Simulation summary

When Fr2NaAsBr6 (Fm-3m) is calculated with PBEsol, the average volume per atom is 33.8 Å³/atom.
In the lab, Ti2Sn (P63/mmc) shows a volume of 17.81 Å³/atom (diffraction). When Ti2Sn (I4/mmm) is calculated with BEEF-vdW, the average volume per atom is 18.5 Å³/atom.
We ran MACE-MPA-0 (machine-learned potential) on RuNi (P3m1) and found that its average volume per atom is 12.6 Å³/atom.
When KHfTe2 (R3m) is calculated with HISS, the average volume per atom is 30.9 Å³/atom.
We ran PET-OMAD-S+D3(BJ) (machine-learned potential) on Ba2SrV2O8 (R-3m) and found that its average volume per atom is 14.7 Å³/atom.
We ran HSE06 on Ba3Lu2O5Te (P4/mmm) and found that its average volume per atom is 20.5 Å³/atom.
We ran r2SCAN on RhCu5 (R32) and found that its average volume per atom is 12.0 Å³/atom.
We ran r2SCAN on SrIn2N2 (P63/mmc) and found that its average volume per atom is 17.6 Å³/atom.
We ran MACE-MPA-0 (machine-learned potential) on V4AuSiB2 (Amm2) and found that its average volume per atom is 12.5 Å³/atom.
When Ti2FePtN (Cmmm) is calculated with r2SCAN, the average volume per atom is 12.8 Å³/atom.
We ran PBEsol on Ag3Te (P63/mmc) and found that its average volume per atom is 19.5 Å³/atom.
In the lab, VN (Fm-3m) shows a volume of 8.77 Å³/atom (diffraction). When rock salt vanadium(III) nitride (Fm-3m) is calculated with SCAN, the average volume per atom is 8.6 Å³/atom.
We ran r2SCAN on ScTiNi6 (P4/mmm) and found that its average volume per atom is 11.9 Å³/atom.
We ran PBEsol on Mg6STe4Se (C2) and found that its average volume per atom is 23.4 Å³/atom.
When Sn2GeSSe5 (Cm) is calculated with r2SCAN+rVV10, the average volume per atom is 24.8 Å³/atom.
When Cu4Ge2Se5S (P1) is calculated with r2SCAN, the average volume per atom is 21.0 Å³/atom.
When Ti2IrCo2PtAl2 (P-4m2) is calculated with PBEsol, the average volume per atom is 13.4 Å³/atom.
We ran Stillinger-Weber (force field) on Cd2Zn3S2Se3 (Imm2) and found that its average volume per atom is 23.4 Å³/atom.
When MgY2S3 (P-3m1) is calculated with PET-OMAD-S (machine-learned potential), the average volume per atom is 19.5 Å³/atom.
We ran r2SCAN on GaBAl3N5 (Cm) and found that its average volume per atom is 9.7 Å³/atom.
We ran HSE06 on Y4Po3Te (Pm-3m) and found that its average volume per atom is 30.8 Å³/atom.
When LaScPd2 (P4/mmm) is calculated with r2SCAN+SOC, the average volume per atom is 21.0 Å³/atom.
When Ba6ZrO8 (Fm-3m) is calculated with HSE06, the average volume per atom is 20.7 Å³/atom.
We ran PBEsol on YAu2 (I4/mmm) and found that its average volume per atom is 20.2 Å³/atom.
We ran r2SCAN on Pb4CdSe2STe2 (Cm) and found that its average volume per atom is 29.5 Å³/atom.
We ran rev-vdW-DF2 on Sc4Te3SeCl4 (Fmm2) and found that its average volume per atom is 27.5 Å³/atom.
When CoCr2Se4 (C2/m) is calculated with r2SCAN, the average volume per atom is 18.5 Å³/atom.
When Au8Cu6InGa (Cmmm) is calculated with PBEsol, the average volume per atom is 15.0 Å³/atom.
We ran PET-OMAD-S (machine-learned potential) on Pd2CuSn4 (C2/m) and found that its average volume per atom is 20.4 Å³/atom.
When RhSb3S8 (R-3m) is calculated with r2SCAN+D3(BJ), the average volume per atom is 21.7 Å³/atom.
We ran SevenNet-0 (machine-learned potential) on CsTiSe2 (C2/c) and found that its average volume per atom is 37.5 Å³/atom.
We ran PBEsol on InAl2P3 (Cc) and found that its average volume per atom is 21.9 Å³/atom.